First-principles data

* ScCoTiSi2 (C2/m, #12), Ti_Si^{0} (3-fold site), 30-atom supercell: r2SCAN+rVV10 DOS within ~0.4 eV of EF 0.639 states/eV per atom
* Sr2BiF2, thin film exposing the (101) face, ca. 8 Å thick, in the ordered crystal's own setting, outermost F sites occupied by N: DFT (r2SCAN) theoretical Eg 0.00 eV
* BaIr2As2(100) surface (I4/mmm, #139), d_slab = 4.0 Å: MS-PBEl DOS within ~0.2 eV of EF 0.932 states/eV per atom
* CuIn5Se8 (C2, #5): DFT-PBEsol theoretical HOMO-LUMO gap 0.031 eV
* ordered In1.5Al1.5NAs2 (P3m1, #156): DFT-PBEsol DOS within ~0.4 eV of EF 0.070 states/eV per atom
* RhGa4 (P-421c), (001) surface, 6.5 Å film: PET-OMat-S (machine-learned potential) surface energy γ 0.89 J/m2
* Ta3Si (I-4, #82): DFT (r2SCAN) enthalpy of formation -0.45 eV per atom [experimental value: Ta3Si (P42/n): formation enthalpy = -37 kcal/mol (298 K)]
* TiRh (Cmcm, #63): HISS theoretical Eg 0.00 eV [experimental value: TiRh (phase not stated): band gap = 0 eV (a metal, no gap)]
* α-GeSe: rVV10 length of lattice vector a 11.27 Å, lattice parameter b 3.937 Å, unit-cell parameter c 4.526 Å [experimental value: a = 10.833, b = 3.836, c = 4.395 Å (orthorhombic alpha-GeSe, single crystal, 250.7 K, Pnma setting, single-crystal XRD, on the paper's own axes)]
* ordered In0.25Al0.75As0.75Sb0.25(11-20) surface (R3m, #160), d_slab = 8.4 Å: DFT-PBEsol ionization potential (IP) 5.09 eV
* ordered Cs0.5Na2.5Bi(11-20) surface (P3m1, #156), d_slab = 8.2 Å: DFT-PBEsol theoretical Eg 0.00 eV
* Hf4TaNbSe6Te6 (P1): HSE06+D3(BJ) DOS within ~0.4 eV of EF 0.323 states/eV per atom